{"compound": "Al₂Ga₃ScP₆", "space_group": "P3m1", "method": "GGA-PBEsol", "remark": "without LO-TO splitting", "maximum zone-center phonon frequency (no LO-TO splitting) [cm^-1]": 450}
{"compound": "NiPdGe", "space_group": "P4/nmm", "method": "RPBE", "DOS near E_F (about ±0.2 eV) [states/eV per atom]": 0.177}
{"compound": "VInCa₂O₆", "space_group": "P2₁/c", "method": "GGA-PBE", "formation enthalpy [eV atom⁻¹]": -2.39}
{"compound": "MoMnAs₂Cl₂", "space_group": "Cm", "system": "biaxial ε_∥ = +2.4%, (001) plane", "method": "optB88-vdW", "DOS near E_F (about ±0.2 eV) [states/eV per atom]": 0.547, "spin polarization around the Fermi energy [%]": -12.29, "largest local magnetic moment (spin contribution) [μ_B]": 2.244}
{"compound": "Ti₂HfN₃", "space_group": "P3̄m1", "system": "biaxial ε_∥ = -0.8%, (112̄0) plane", "method": "GGA-PBEsol", "elastic strain energy [meV atom⁻¹]": 2.492, "mean in-plane normal stress in the tension-positive convention [GPa]": -4.885}
{"compound": "PdFe", "space_group": "Pm3̄m", "experimental value": "PdFe (alloy, Fm-3m): saturation moment per atom 1.685 μB (magnetic induction)", "method": "SCAN", "remark": "not the ground state", "net magnetization [μB per atom]": 1.78}
{"compound": "PtPdGeSi", "space_group": "Pmn21", "system": "-1% uniaxial strain along [001]", "method": "GGA-PBEsol", "V/N [A^3/atom]": 15.3}
{"compound": "Mg2LiIr3In2", "space_group": "P-4m2", "method": "GGA-PBEsol", "total density of states (TDOS) at E_F [states/eV per atom]": 0.251}
{"compound": "Nb₂SiN", "space_group": "P4/mmm", "system": "+2.25% shear deformation between [110] and [001]", "method": "TPSS", "DOS near E_F (about ±0.2 eV) [states/eV per atom]": 0.616, "average v_F [10⁵ m/s]": 5.429, "elastic strain energy [meV atom⁻¹]": 1.360, "stress in shear [GPa]": 1.405}
{"compound": "Al₂YLaS₆", "space_group": "R32", "method": "SevenNet-l3i5 (machine-learned potential)", "remark": "without LO-TO splitting", "maximum zone-center phonon frequency (no LO-TO splitting) [cm^-1]": 374}
{"compound": "Sc3P2", "space_group": "P4/m", "method": "GGA-PBE", "cell parameter a [Å]": 10.11, "c-axis lattice parameter [Å]": 3.762, "calculated density [g/cm3]": 3.401, "average nearest-neighbor distance [Å]": 2.621, "minimum first-shell distance around Sc [Å]": 2.562, "longest Sc bond length in the first coordination shell [Å]": 3.056}
{"compound": "VTiO₄", "space_group": "Imm2", "method": "revTPSS", "DOS near E_F (about ±0.2 eV) [states/eV per atom]": 0.344, "spin polarization around the Fermi energy [%]": 97.98, "largest local magnetic moment (spin contribution) [μ_B]": 0.979}
{"compound": "ZrHf3C4", "space_group": "R-3m", "method": "r²SCAN", "V/N [A^3/atom]": 12.6}
{"compound": "nickeline (NiAs)", "method": "r²SCAN", "DOS near E_F (about ±0.2 eV) [states/eV per atom]": 0.492, "average v_F [10⁵ m/s]": 6.004}
{"compound": "chalcopyrite MgSiP₂", "space_group": "I4̄2d", "system": "biaxial ε_∥ = -1.5%, (001) plane", "experimental value": "unstrained MgSiP2 (chalcopyrite, I-42d): band gap 2.03 eV", "method": "HSE06@PBE", "calculated band gap [eV]": 2.18}
{"compound": "LuY₂LaO₆", "space_group": "Cm", "system": "biaxial ε_∥ = +0.75%, (100) plane", "method": "MACE-MPA-0 (machine-learned potential)", "V/N [A^3/atom]": 14.7}
{"compound": "CdAlZr₄", "space_group": "P6̄m2", "method": "GGA-PBEsol", "calculated density [g/cm3]": 6.744, "average nearest-neighbor distance [Å]": 2.811, "cell parameter a [Å]": 4.909, "c-axis lattice parameter [Å]": 5.950, "average Cd-site bond length (11 nearest neighbors) [Å]": 3.087}
{"compound": "Bi₄Au₂YLa", "space_group": "P4mm", "system": "uniaxial strain ∥ [100]: -1%", "method": "PET-OMat-S (machine-learned potential)", "elastic strain energy [meV atom⁻¹]": 0.381, "uniaxial stress (tension positive) [GPa]": -0.464}
{"compound": "SnBaF₆", "space_group": "R3̄", "system": "biaxial ε_∥ = +0.75%, (0001) plane", "method": "r²SCAN", "V/N [A^3/atom]": 14.7}
{"compound": "GaInTe₂", "space_group": "P4/mmm", "method": "GGA-PBEsol", "formation enthalpy [eV atom⁻¹]": -0.23}
{"compound": "cubic perovskite CaHfO3", "space_group": "Pm-3m", "method": "AM05", "lowest q = 0 optical phonon frequency ν_opt (minus sign if imaginary) [cm^-1]": -157.2}
{"compound": "MnFe2Ni3", "space_group": "Pmmm", "system": "-0.75% biaxial strain in the (100) plane", "method": "GGA-PBEsol", "DOS near E_F (about ±0.2 eV) [states/eV per atom]": 1.083, "spin polarization around the Fermi energy [%]": 29.37, "largest local magnetic moment (spin contribution) [μ_B]": 2.389, "elastic strain energy [meV atom⁻¹]": 1.779, "mean in-plane normal stress in the tension-positive convention [GPa]": -3.534}
{"compound": "InSc₂Y₂N₅", "space_group": "I4mm", "system": "biaxial ε_∥ = +2%, (001) plane", "method": "GGA-PBE", "elastic strain energy [meV atom⁻¹]": 9.874, "mean in-plane normal stress in the tension-positive convention [GPa]": 5.603}
{"compound": "Hf3GeO8", "space_group": "P4/mmm", "method": "r²SCAN", "calculated band gap [eV]": 0.56}